formula & space group & case & experimental value & method & remark & result \\
\hline
CuO & P63mc & (10-10) surface, 5.3 Å film & - & PBEsol & - & density of states within about 0.2 eV of the Fermi level 0.705 states/eV per atom \\
monoclinic titanium iridium silicide TiIrSi$_{2}$(001) slab & No. 11 & film thickness 18.1 Å & - & r2SCAN & - & density of states within about 0.2 eV of the Fermi level 0.481 states/eV per atom \\
hexagonal Mn-Bi compound MnBi & No. 194 & - & ordered moment 3.5 μB (single crystal, for Mn, 300 K, single-crystal neutron diffraction) & MS2 & - & density of states within about 0.2 eV of the Fermi level 0.428 states/eV per atom; mean Fermi velocity 5.843 10⁵ m/s; spin polarisation near the Fermi level 6.33 %; largest spin moment on one atom 3.526 μB \\
orthorhombic tungsten molybdenum silicide WMoSi$_{4}$(010) slab & No. 65 & film thickness 7.9 Å & - & LDA & - & density of states within about 0.2 eV of the Fermi level 0.508 states/eV per atom \\
Ta2WCo9 & R-3m & (0001) surface, 18.4 Å film & - & PBE & - & density of states within about 0.2 eV of the Fermi level 1.168 states/eV per atom \\
Sc-Ag compound ScAg & - & film, in (110) orientation,, thickness ≈ 12 Å, Cd substituted for the outermost Sc & - & PBE & - & density of states within about 0.2 eV of the Fermi level 0.706 states/eV per atom \\
Mo₂ReS₅Se & Cm & sheet, 2 layers thick & - & LDA & - & density of states within about 0.2 eV of the Fermi level 0.517 states/eV per atom \\
tetragonal Pt-Al compound PtAl(110) slab & No. 123 & film thickness 18.1 Å & - & revPBE & - & density of states within about 0.2 eV of the Fermi level 0.333 states/eV per atom \\
rhombohedral Au-Cu compound AuCu$_{3}$(11$\bar{2}$0) slab & No. 166 & film thickness 4.0 Å & - & PBE & doubtful: the k-mesh, or the interpolation on it, may be too coarse & density of states within about 0.2 eV of the Fermi level 0.291 states/eV per atom \\
beta-Sn(100) slab & - & film thickness 11.9 Å & - & PBE & - & density of states within about 0.2 eV of the Fermi level 0.511 states/eV per atom \\
L12 FePd3 & Pm-3m & (111) surface, 6.7 Å film & - & PBE & - & density of states within about 0.2 eV of the Fermi level 0.974 states/eV per atom; spin polarisation near the Fermi level -51.54 %; largest spin moment on one atom 3.325 μB \\
δ′-Ti2N & I41/amd & - & - & vdW-DF-cx & - & density of states within about 0.2 eV of the Fermi level 0.450 states/eV per atom \\